First-principles data

formula  symmetry  system  functional  remark  result  observed
ordered WS$_{0.5}$Se$_{1.5}$  #156  Nb dopant on a W site (Nb$_{W}$) (next to 3 S and 3 Se), 1 out of 8  PET-OMAD-S+D3(BJ) (machine-learned potential)  -  ΔE$_{sub}$ -1.12 eV  -
Ca4SnPbO8  P2/m  -  GGA-PBEsol  doubtful: it includes the strain energy of another functional's geometry  Ca$_{2}$PbO$_{4}$–Ca$_{2}$SnO$_{4}$ mixing energy (Pbam endmembers as reference) 3.237 meV atom⁻¹  -
BaReH9  P63/mmc  -  GGA-PBE  -  formation energy per atom -0.27 eV atom⁻¹  -
CV2  P-3m1  -  r²SCAN  -  DOS within ~0.4 eV of E$_{F}$ 0.526 states/eV per atom  -
ZrTa$_{4}$C$_{5}$  #12  (100) surface plane, 4.6 Å thick layer  GGA-PBEsol  -  DOS within ~0.2 eV of E$_{F}$ 0.583 states/eV per atom  -
ordered NiGe$_{0.5}$Si$_{0.5}$  #31  (100) surface plane, 8.4 Å thick layer  GGA-PBEsol  -  surface energy 1.92 J m-2  -
SnGe  P63/mmc  (11-20) surface, 9.7 Å film  GGA-PBE  -  work function 4.45 eV  -
Li4C2PN3  Amm2  (110) surface, 8.0 Å film  HSE06@PBE  -  calculated E$_{gap}$ 3.96 eV  -
NbOSe  #186  two-dimensional crystal, 1L  LDA  -  formation energy per atom -1.66 eV atom⁻¹  -
alpha-AgF2  Pbca  sheet, 4 layers  rev-vdW-DF2  -  work function 7.08 eV  -
IrTe2  P-3m1  neutral Te vacancy, 27-atom cell  PBE+D3(BJ)  -  DOS within ~0.4 eV of E$_{F}$ 0.539 states/eV per atom  -
rock-salt PbSe  -  (001) surface plane, 9.3 Å thick layer  r²SCAN  -  valence band maximum below the vacuum level 4.67 eV  -
α-WO$_{3}$  #130  (100) surface plane, 8.0 Å thick layer  GGA-PBE  -  valence band maximum below the vacuum level 8.56 eV  -
wurtzite InP  #186  (10$\bar{1}$0) surface plane, 10.9 Å thick layer  GGA-PBE  -  calculated minimum direct band gap 0.969 eV  InP (P63mc): band gap = 1.42 eV (nanostructure, 300 K, photoluminescence)
PbBr$_{2}$  #156  -  HSE03  -  calculated widest band gap in the vicinity of the Fermi level 3.169 eV; calculated HOMO-LUMO energy gap ΔE$_{HL}$ 3.169 eV  PbBr2 (Pnma): band gap = 4.1 eV (8 K, two-photon excitation spectroscopy)
HfSe$_{2}$  #164  P dopant on a Se site (P$_{Se}$), -0.75% biaxial strain in the (0001) plane, 1/18 doping  PBE+D3(BJ)  -  ΔE$_{sub}$ 1.77 eV  -
HfFe$_{2}$  #227  Zr dopant on a Hf site (Zr$_{Hf}$), 12.5% Zr doping  r²SCAN  -  DOS within ~0.4 eV of E$_{F}$ 0.475 states/eV per atom; electron spin polarization in an energy window around E$_{F}$ -0.04 %; net magnetic moment of the simulation cell (spin only) 29.31 μ_B; maximum site-projected spin moment 2.469 μ_B  -
SnSi$_{2}$Ge$_{3}$  #156  Bi dopant on a Sn site (Bi$_{Sn}$), 1 out of 4  GGA-PBEsol  doubtful: it includes the strain energy of another functional's geometry  ΔE$_{sub}$ 0.90 eV  -
ordered Li$_{0.8}$Na$_{0.2}$F  #139  Zn dopant on a Li site (Zn$_{Li}$) (site 1 of 2), 1 out of 20  LDA  doubtful: it includes the strain energy of another functional's geometry  ΔE$_{sub}$ 5.47 eV  -
PbF$_{4}$  #139  two-dimensional crystal, 1L  HSE06@PBE  -  calculated E$_{gap}$ 4.55 eV  -
ordered Ta$_{0.5}$Nb$_{0.5}$Ru  #123  (110) surface plane, 6.4 Å thick layer  r²SCAN  -  surface energy 2.56 J m-2  -
ordered MgS$_{0.5}$Te$_{0.5}$  #156  Br dopant on a Te site (Br$_{Te}$), 25% Br doping  LDA  -  calculated widest band gap in the vicinity of the Fermi level 1.101 eV; calculated HOMO-LUMO energy gap ΔE$_{HL}$ 0.000 eV  -
ordered InTe$_{0.5}$Se$_{0.5}$  #160  -  PBE+D3(BJ)  doubtful: the gap is so narrow that the bands may be crossed or inverted  calculated E$_{gap}$ 0.09 eV  -
Sn$_{2}$GeCSi$_{4}$O$_{16}$  #5  -  GGA-PBE  -  crystallographic density D$_{x}$ 3.244 g/cm³; mean nearest-neighbour distance 1.616 Å; lattice parameter a 16.00 Å; cell parameter along the b axis 6.989 Å; lattice parameter c 7.037 Å; angle between the a and c axes of the conventional cell 116.1 deg  -
C40 VSi$_{2}$  #181  (0001) surface plane, 10.6 Å thick layer  GGA-PBEsol  -  work function 4.06 eV  VSi2 (P6222): work function = 3.2 eV (298 K)
MgZn5O6  P3m1  neutral O vacancy (site 4 of 6), 36-atom cell  GGA-PBEsol  -  average outward displacement of the defect's nearest neighbors -0.227 Å; maximum change in position of a host atom 0.311 Å  -
BaFe$_{2}$Al$_{9}$  #191  Au dopant on a Fe site (Au$_{Fe}$), 25% Au doping  r²SCAN  -  lattice parameter a 7.999 Å; lattice parameter c 4.003 Å; mean distance between the dopant and its 9 nearest neighbours 2.605 Å; volume change per atom 3.133 %  -
GaAlNP  P3m1  (11-20) surface, 3.5 Å film  PET-MAD-S 1.6 (machine-learned potential)  -  surface energy 0.39 J m-2  -
ordered BaSe$_{1.5}$S$_{0.5}$  #7  -  r²SCAN  doubtful  ε(0) 10.5  -
θ-Al$_{2}$O$_{3}$  -  (001) surface plane, 22.0 Å thick layer  MACE-MPA-0 (machine-learned potential)  -  surface energy 1.35 J m-2  Al2O3 (phase not stated): mean surface energy = 0.905 J/m² (polycrystal)
3C-SiC  -  (110) surface plane, 7.7 Å film with H-terminated surfaces  WC  -  electron affinity (EA) 3.17 eV  -
ZrSn$_{3}$Se$_{8}$  #164  two-dimensional crystal, 2-layer-thick film  LAK  -  valence band maximum below the vacuum level 6.37 eV  -